[r2SCAN+rVV10] rhombohedral HfCoNiSi3 in R3m, Pt substitutional on Ni (Pt_Ni), 1/4 substitution: ΔE_sub = -0.64 eV
[DFT (LDA)] tetragonal NbRhAl2 in P4/mmm, (110) face, thickness t = 4.1 Å: mean density of states in a window of roughly ±0.2 eV centred on EF = 0.449 states/eV per atom
[r2SCAN+rVV10] monoclinic CoPS in P2_1/c, (110) face, thickness t = 11.3 Å (remark: doubtful: the gap is so narrow that the bands may be crossed or inverted): calculated Eg^dir = 0.136 eV
[DFT-PBEsol] RuGa in P4/mmm, In substituting for Ga, under -1.5% of biaxial strain in the (001) plane, 12.5% In: a-axis lattice constant = 2.946 Å, lattice constant c = 3.103 Å, mean dopant–neighbour distance over the 8 closest atoms = 2.670 Å, volume change per atom = 2.167 %
[HSE06+D3] monoclinic ScSb5Se3Te6 in Cm, atomically thin sheet, 1 monolayer: calculated bandgap energy = 1.17 eV
[HISS] tetragonal Y2MnAsO8 in I-4m2, (100) face, thickness t = 7.1 Å: calculated bandgap energy = 4.05 eV
[DFT (LDA)] tetragonal Mg2AuSn in P4/mmm, Ag substitutional on Au (Ag_Au), 1/8 substitution (remark: doubtful: it includes the strain energy of another functional's geometry): ΔE_sub = 0.80 eV
[DFT-r2SCAN] tetragonal Ti5In2Sn in I4/mmm, (100) face, thickness t = 10.3 Å: mean density of states in a window of roughly ±0.2 eV centred on EF = 1.043 states/eV per atom
[DFT-HSE06] Ca3Pd2Au7 in C2/m, (100) surface, 4.5 Å film (remark: doubtful: it includes the strain energy of another functional's geometry): γ_surf = 0.85 J m-2
[DFT-PBEsol] tetragonal SrCuAsF in P4/nmm, (100) face, thickness t = 10.2 Å: mean density of states in a window of roughly ±0.2 eV centred on EF = 0.318 states/eV per atom
[DFT-HSE06] monoclinic InAl2Sb3 in Cc, (010) face, thickness t = 20.0 Å: electron affinity χ = 3.83 eV
[r2SCAN+rVV10] tetragonal MnIr3 in I4/mmm, Fe substitutional on Mn (Fe_Mn), 1/8 substitution: ΔE_sub = 0.72 eV
[DFT-PBEsol] IrCoGa2 in P4/mmm, Cu substituting for Co, 1 in 8: ΔE_sub = 0.67 eV
[MACE-MPA-0 (machine-learned potential)] orthorhombic HfTi2SiO8 in Cmm2, neutral O vacancy (V_O) (next to 1 Hf and 2 Ti), 48 atoms per supercell, pure elements as reference: E_form = 4.54 eV
[DFT-HSE06] Cu2HgSnS4 in I-42m: calculated width of the largest electronic gap close to EF = 0.794 eV, calculated energy gap between occupied and unoccupied states = 0.794 eV; vs measured: band gap 0.83 eV (powder, UV/Vis/NIR diffuse reflectance)
[DFT-HSE06] Ta2VW3 in P4/mmm, neutral V-on-Ta antisite, 24-atom cell: mean density of states in a window of roughly ±0.4 eV centred on EF = 0.693 states/eV per atom
[DFT-r2SCAN] CrIr2 in P-62m (remark: doubtful: it includes the strain energy of another functional's geometry): enthalpy of formation = -0.05 eV per atom
[DFT (LDA)] monoclinic Sr2SnI6 in C2/m, atomically thin sheet, number of layers: 2: directionally averaged hole effective mass (harmonic mean) = 1.228 m0
[SG4] tetragonal CuIn4 in P4/nbm, (001) face, thickness t = 11.5 Å: E_vac − EF = 3.76 eV
[DFT-r2SCAN] UIr2 in Fd-3m, Zr substituting for U, 1 in 8: mean density of states in a window of roughly ±0.4 eV centred on EF = 1.156 states/eV per atom, spin polarization near EF = 29.34 %, maximum site-projected spin moment = 1.973 μB
[DFT-r2SCAN] Yb3InC in Pm-3m (remark: doubtful): mean density of states in a window of roughly ±0.4 eV centred on EF = 5.191 states/eV per atom
[DFT-HSE06] trigonal Ba2Sr7 in P-3m1, (10-11) face, thickness t = 10.5 Å: calculated bandgap energy = 0.00 eV
[DFT-HSE06] orthorhombic LiCNS in Pnma, (010) face, thickness t = 5.4 Å (remark: doubtful: the cells may differ in a second way, such as a distortion that only some of them made, so their differences needn't come from the stated change): electron affinity χ = 2.20 eV
[DFT-r2SCAN] Sc4PtNi2Au in R-3m: mean density of states in a window of roughly ±0.2 eV centred on EF = 0.614 states/eV per atom
[DFT-HSE06] Mn2CoAl in F-43m, Ge substituting for Co, 1 in 8: calculated energy gap between occupied and unoccupied states = 0.000 eV
[r2SCAN+SOC] cubic Pd2AgZn in Fm-3m, neutral antisite Pd on the Ag sublattice (Pd_Ag), calculated in a cell of 32 atoms: mean density of states in a window of roughly ±0.4 eV centred on EF = 0.237 states/eV per atom
[PBEsol+DMFT] cubic Cu in Fm-3m, substitutional Mn impurity (Mn_Cu), x_Mn = 3.7%: largest local d moment surviving at long times in the paramagnet = 3.400 μB, largest instantaneous d-shell magnetic moment = 3.534 μB
[MS-PBEl] tetragonal HfTaAg in P4/nmm, (101) face, thickness t = 12.8 Å: calculated bandgap energy = 0.00 eV
[DFT-HSE06] monoclinic LiTlZnSe2 in C2/m: enthalpy of formation = -0.86 eV per atom
[DFT-HSE06] beta-RbCrCl3 in C2/m, (100) surface, 18.0 Å film (remark: not the ground state): γ_surf = 0.11 J m-2
[DFT-PBEsol] tetragonal Y5SnSe4 in I4/m: compression modulus = 78 GPa
[PET-OMat-S (machine-learned potential)] orthorhombic TlMnCl3 in Pnma, (010) face, thickness t = 5.6 Å: γ_surf = 0.12 J m-2